DFT results

DFT-r2SCAN gives ilmenite-type magnesium metagermanate (space group R3̄, no. 148) a static relative permittivity of 10.2. Measurements on MgGeO3 (Pbca) find a static permittivity of 6.8 (polycrystal, microwave dielectric measurement).
r²SCAN and r²SCAN+rVV10 gives SrLaCuSe₃ (space group Cmcm, no. 63) a static relative permittivity of 14.1.
DFT-r2SCAN gives Cs₃(B₁₂H₁₂)Br (space group R3̄m, no. 166) a static relative permittivity of 5.4.
DFT-r2SCAN gives Ca₆Sn₂NF (space group Fm3̄m, no. 225) a static relative permittivity of 28.5.
r²SCAN and HSE06 predicts that YAg₂O₄ (space group C2/c, no. 15) has a static relative permittivity of 13.9.
DFT-r2SCAN gives BeSiP₂ (space group I4̄2d, no. 122) a static relative permittivity of 9.8.
r²SCAN+U and HSE06 predicts that La₄FeGa₃O₁₂ (space group P1̄, no. 2) has a static relative permittivity of 29.2.
r²SCAN and r²SCAN+rVV10 gives Ba₂SrIn₂As₄ (space group C2/m, no. 12) a static relative permittivity of 20.5.
r²SCAN+U and HSE06 gives CaVF₅ (space group C2/c, no. 15) a static relative permittivity of 6.3.
DFT-PBEsol predicts that GdAG (Gd₃Al₅O₁₂) (space group Ia3̄d, no. 230) has a static relative permittivity of 12.4.
r²SCAN+U and HSE06 gives Sr3CaMn2O8 (space group P4mm) a static relative permittivity of 22.7.
r²SCAN and r²SCAN+rVV10 predicts that orthorhombic antiperovskite Sr₃SiO has a static relative permittivity of 26.9.